First-principles data

crystal & symmetry & functional & remark & result & expt. \\
\hline
Mg3Cu3Sb4 & P-43m & PET-OMat-S (machine-learned potential) & - & volume 24.7 Å³ per atom & - \\
Hf2PtNiSi2 & R3m & GGA-PBEsol & doubtful & mean electron mass 1.19 electron masses & - \\
AmOCl & P4/nmm & GGA-PBEsol & - & lattice constant a 3.946 Å; lattice constant c 6.682 Å; density 9.402 g/cm³; mean distance to the nearest neighbour 2.541 Å; shortest distance from O to its first shell of neighbours 2.296 Å; longest distance from O to its first shell of neighbours 2.296 Å & a = 4, c = 6.78 Å (tetragonal), density 8.95 g/cm³ (X-ray diffraction) \\
beta-thallium metal & - & PET-OMat-S (machine-learned potential) & - & shear modulus (Hill average) 3.59 GPa; Young's modulus (Hill average) 10.29 GPa; elastic constant C11 32.68 GPa; elastic constant C12 23.08 GPa; elastic constant C44 2.95 GPa; Poisson's ratio (Hill average) 0.435 & C11 43 GPa (at 523 K, by inelastic neutron scattering), C12 39 GPa (at 523 K, by inelastic neutron scattering), C44 12 GPa (at 523 K, by inelastic neutron scattering); Tl (P63/mmc): shear modulus 5.3 GPa (single crystal, Hill average of measured single-crystal constants), Young's modulus 7.94 GPa (293 K, annealed), Poisson's ratio 0.45 (polycrystal, 295 K) \\